Calculated properties

## Ga5AlN4Sb2 (space group P3m1)
DFT (r2SCAN) results
density: 5.604 g/cc
nearest-neighbor distance averaged over all atoms: 2.073 Å
unit-cell edge length a: 3.154 Å
unit-cell edge length c: 23.22 Å
mean bond length between the Sb site and its 4 nearest neighbours: 3.048 Å

## Al$_3$CuLa$_2$ (space group P3m1)
DFT (PBEsol) results
density: 5.105 g/cc
nearest-neighbor distance averaged over all atoms: 2.795 Å
unit-cell edge length a: 4.540 Å
unit-cell edge length c: 7.696 Å
mean bond length between the La site and its 14 nearest neighbours: 3.340 Å

## LiS$_8$ (space group C2/m)
rVV10 results
density: 2.268 g/cc
nearest-neighbor distance averaged over all atoms: 1.997 Å
unit-cell edge length a: 10.36 Å
lattice constant b: 7.758 Å
unit-cell edge length c: 5.235 Å
conventional unit cell angle β: 113.5 °

## ordered Zn$_{0.25}$Cd$_{0.75}$S (space group P$\bar{4}$3m)
DFT (r2SCAN) results
density: 4.629 g/cc
nearest-neighbor distance averaged over all atoms: 2.425 Å
unit-cell edge length a: 5.753 Å
average distance from Zn to its 4 nearest neighbors: 2.356 Å
average distance from Cd to its 4 nearest neighbors: 2.539 Å

## H$_2$MgO$_2$ (space group Cm)
DFT (r2SCAN) results
density: 2.500 g/cc
nearest-neighbor distance averaged over all atoms: 1.185 Å
unit-cell edge length a: 6.083 Å
lattice constant b: 9.619 Å
unit-cell edge length c: 3.058 Å
conventional unit cell angle β: 120.0 °
experimental value: H2MgO2 (brucite, P-3m1): density 2.4 g/cm³

## half-Heusler NiSbTi
DFT (r2SCAN) results
density: 7.345 g/cc
nearest-neighbor distance averaged over all atoms: 2.559 Å
unit-cell edge length a: 5.911 Å
mean bond length between the Ti site and its 4 nearest neighbours: 2.559 Å
experimental value: a = 5.872 Å (diffraction)

## TiW2Al2 (space group P4/mbm)
DFT (r2SCAN) results
density: 10.13 g/cc
nearest-neighbor distance averaged over all atoms: 2.521 Å
unit-cell edge length a: 6.724 Å
unit-cell edge length c: 3.404 Å
mean bond length between the W site and its 6 nearest neighbours: 2.622 Å

## AgClSeSr (space group P4/nmm)
DFT (r2SCAN) results
density: 5.279 g/cc
nearest-neighbor distance averaged over all atoms: 2.852 Å
unit-cell edge length a: 4.512 Å
unit-cell edge length c: 9.579 Å
mean bond length between the Se site and its 4 nearest neighbours: 2.792 Å

## Hg$_2$SSe$_2$Zn (space group P3m1)
DFT (r2SCAN) results
density: 6.986 g/cc
nearest-neighbor distance averaged over all atoms: 2.521 Å
unit-cell edge length a: 4.159 Å
unit-cell edge length c: 20.84 Å
mean bond length between the Hg site and its 4 nearest neighbours: 2.623 Å

## Ba2RuBO6 (space group Fm-3m)
hybrid DFT (HSE06) results
remark: not the ground state
density: 7.152 g/cc
nearest-neighbor distance averaged over all atoms: 2.022 Å
unit-cell edge length a: 7.652 Å
mean bond length between the B site and its 6 nearest neighbours: 1.830 Å

## ordered TaW$_{0.5}$Mo$_{0.5}$ (space group Fm$\bar{3}$m)
DFT (r2SCAN) results
density: 15.94 g/cc
nearest-neighbor distance averaged over all atoms: 2.790 Å
unit-cell edge length a: 6.442 Å
mean bond length between the Mo site and its 8 nearest neighbours: 2.790 Å

## BGa$_3$N$_2$P$_2$ (space group P$\bar{4}$m2)
DFT (r2SCAN) results
density: 4.786 g/cc
nearest-neighbor distance averaged over all atoms: 1.994 Å
unit-cell edge length a: 3.358 Å
unit-cell edge length c: 9.535 Å
average distance from the Ga site to its first coordination shell: 1.990 Å